Computed values

In3GaAl2N6 [P3m1] was studied in vdW-DF-C09, where its calculated band gap equals 0.5 eV.

Cs<sub>2</sub>RbKH<sub>4</sub> [No. 123] was studied in LDA, where its calculated band gap equals 1.3 eV.

Within HSE06, BeAu<sub>2</sub>SiSe<sub>4</sub> [No. 121] is found to have a calculated band gap of 0.8 eV.

Experimentally, unstrained KSbS2 (C2/c) has a band gap of 1.67 eV (polycrystal, 300 K, database entry flagged as not calculated). KSbS<sub>2</sub> [No. 15] (-0.75% [010] uniaxial strain) was studied in PBEsol, where its calculated band gap equals 1.4 eV.

Ga<sub>2</sub>BrCl [No. 38] was studied in rVV10 (remark: doubtful: the gap is so narrow that the bands may be crossed or inverted), where its calculated band gap equals 0.0 eV.

Within RS-DDH, CsIn<sub>4</sub>I<sub>5</sub> [No. 87] is found to have a calculated band gap of 2.9 eV.

When unstrained SiC (4H, P63mc) is measured, the band gap is 3.2 eV (300 K). Within HLE17, 4H-carborundum (+0.5% biaxial strain parallel to (10-10)) is found to have a calculated band gap of 3.0 eV.

Pb<sub>4</sub>Te<sub>4</sub>SeS [No. 10] was studied in HSE06, where its calculated band gap equals 0.0 eV.

Within HSE06, MgGa<sub>2</sub>GeO<sub>6</sub> [No. 146] is found to have a calculated band gap of 5.0 eV.

Within DD-RSH-CAM, Hf<sub>3</sub>SiO<sub>8</sub> [No. 215] (same cell size and shape as Hf<sub>3</sub>GeO<sub>8</sub>) is found to have a calculated band gap of 7.0 eV.

MgCd<sub>2</sub>Sn [No. 123] (same cell size and shape as MgAg<sub>2</sub>Sn) was studied in rev-vdW-DF2, where its calculated band gap equals 0.0 eV.

Within PBEsol0, Rb<sub>2</sub>CaZnF<sub>6</sub> [No. 225] (same cell size and shape as Rb<sub>2</sub>CaCdF<sub>6</sub>) is found to have a calculated band gap of 8.1 eV.